Simulation summary

| Formula | Symmetry | System | Method | Remark | Result | measured |
|---|---|---|---|---|---|---|
| CoPN2 | Fdd2 | - | DFT (r2SCAN) | - | V/N 9.5 Å3/atom | - |
| CaLa3Rh8 | R3m | - | r²SCAN, from the optical spectrum | - | ω_p,intra 3.73 eV | - |
| Pr3HfAs2F7 | P63/mmc | - | hybrid DFT (HSE06) | 4f levels left out | calculated energy band gap 0.61 eV | - |
| V3WN4 | P-6m2 | - | DFT (r2SCAN) | - | V/N 8.9 Å3/atom | - |
| Sr3Mg3Pt5TiO18 | P312 | - | DFT (r2SCAN) | - | density 6.57 g/cm^3; formation energy with respect to competing phases 61 meV/atom; E_coh per atom 5.04 eV atom⁻¹ | - |
| V6RhGa | Pm-3 | - | DFT (r2SCAN) | - | V/N 13.4 Å3/atom | - |
| Pd5CuHg3 | P63/mcm | - | DFT (r2SCAN) | - | density 13.27 g/cm^3; formation energy with respect to competing phases 67 meV/atom; E_coh per atom 3.00 eV atom⁻¹; N(E_F) 0.32 per eV per atom | - |
| CoMnO3 | R-3 | - | r²SCAN+U | - | density 5.55 g/cm^3; formation energy with respect to competing phases -7 meV/atom | - |
| Sc2O2Se | P-3m1 | - | r²SCAN+rVV10 | - | shear modulus μ 79 GPa; Young's modulus 199 GPa | - |
| AuZn2AlPo4 | I-42m | - | r²SCAN+rVV10 | - | ΔH_f -0.17 eV atom⁻¹ | - |
| CaMg2AsP | P3m1 | temperature: 300, mass of: As, mass: 31.0 | Boltzmann equation in r²SCAN, with As's mass set to 31 | - | directionally averaged κ_L at 300 K from the r2SCAN phonon BTE with one element's mass altered 7.12 W m-1 K-1; largest eigenvalue of κ_lat (r2SCAN, phonon BTE, T = 300 K, one element's mass altered) 7.35 W m-1 K-1; lattice thermal conductivity along the least conductive direction at 300 K (BTE, r2SCAN, one element's atomic mass modified) 6.65 W m-1 K-1; lattice thermal conductivity anisotropy κ_max/κ_min at 300 K with one element's mass changed (BTE, r2SCAN) 1.11; direction-averaged κ_L at 300 K without isotope scattering (r2SCAN phonon BTE, modified atomic mass for one element) 7.28 W m-1 K-1; mean fractional linewidth ⟨Γ/ω⟩ at T = 300 K from the phonon BTE (r2SCAN, one element assigned a different mass) 1.21 % | - |
| MnPtAl | P63/mmc | - | DFT (r2SCAN) | - | shear modulus μ 55 GPa; Young's modulus 146 GPa | - |
| PtSc6N4 | I4/mmm | (112) surface | DFT (r2SCAN) | - | workfunction 2.75 eV | - |
| LaAsO4 | I41/amd | - | hybrid DFT (HSE06) | - | calculated energy band gap 6.16 eV | - |
| In3S2 | C2/m | - | DFT (r2SCAN) | - | ΔH_f -0.47 eV atom⁻¹ | - |
| PON | I41/a | - | r²SCAN, Reuss's bound at 300 K | - | Reuss bulk modulus K_R at 300 K (r2SCAN) 17.0 GPa | PON (cristobalite-type, I-42d): bulk modulus = 59.8 GPa (single crystal, 298 K, fourth-order Birch-Murnaghan fit to 55 GPa, single-crystal X-ray diffraction) |
| LiScPb | F-43m | - | hybrid DFT (HSE06) | - | calculated energy band gap 1.06 eV | - |
| CaGd2ThAs4 | P2/m | - | r²SCAN+rVV10 | - | V/N 26.1 Å3/atom | - |
| GaSeBr | Pnnm | - | HSE06+D3 | - | ΔH_f -0.81 eV atom⁻¹ | - |
| CdBe3Se4 | Pmn21 | carriers: holes | a thermal average over PBEsol's bands (fitted to HSE06's, with spin-orbit coupling) | - | conductivity effective mass of holes from the HSE06 band structure 0.580 m_0 | - |
| Mn3Bi2Sb(21-30) surface | P63/mmc | - | DFT (r2SCAN) | - | γ_surf 0.77 J/m² | - |
| CoVO4 | I41md | - | Meep, on r²SCAN+U with the gap of HSE06 | - | polarization contrast ratio of the wire grid at a wavelength of 365 nm 30.3 dB; WGP transmittance T at λ = 365 nm 64 % | - |
| InSbSe3 | Pnma | - | HSE06+D3 | - | calculated energy band gap 1.49 eV | band gap = 0.92 eV (optical measurement) |
| ordered Cs0.75Na0.25AlO2 | P-1 | - | DFT (r2SCAN) | - | V/N 17.7 Å3/atom | - |
| In6Te5 | R-3m | spin-orbit: if heavy | Eliashberg theory (on r²SCAN's linear response, with PBEsol's spin-orbit correction) | - | superconducting critical temperature T_c from the isotropic Eliashberg equations 2.4 K; r2SCAN superconducting critical temperature from the anisotropic Eliashberg equations with any spin–orbit coupling (SOC) correction applied 2.4 K; dimensionless e-ph coupling constant 0.75; r2SCAN logarithmically averaged phonon energy ħω_log, with the spin-orbit coupling correction if any 6.9 meV; γ (r2SCAN, with SOC correction if any) 15.07 mJ/(mol K²); r2SCAN London penetration depth λ_L in the clean limit, including any SOC correction 99 nm | - |
| olivine-type Mg2GeSe4 | - | - | perturbation theory (r²SCAN) | - | electronic dielectric constant supplied to AMSET 6.0 | - |
| Cs3AlBi2(0 1 0) surface | Pbca | - | r²SCAN+rVV10 | perhaps lowered by a distortion | γ_surf 0.28 J/m² | - |
| CoNiBe2(1 1 0) surface | P4/mmm | spin polarisation off | DFT (r2SCAN) | - | γ_surf 2.93 J/m² | - |
| Na8Li(CN2)3(N3)3 | Pm-3m | - | DFT (r2SCAN) | - | density 2.07 g/cm^3; formation energy with respect to competing phases 21 meV/atom; E_coh per atom 4.26 eV atom⁻¹ | - |
| CsBaBi | Pnma | - | DFT (r2SCAN) | - | optical dielectric constant calculated with r2SCAN 6.82 | - |
| NaTaO3 | R3c | - | DFT (r2SCAN) | - | density 7.07 g/cm^3; formation energy with respect to competing phases -53 meV/atom; E_coh per atom 6.41 eV atom⁻¹ | NaTaO3 (perovskite type, Pnma): density = 7.119 g/cm³ (X-ray cell volume) |
| LaSiP2F | Pca21 | temperature: 300 | DFT (r2SCAN) | - | lattice thermal conductivity along [001] at 300 K obtained by solving the BTE with r2SCAN force constants 4.70 W m-1 K-1 | - |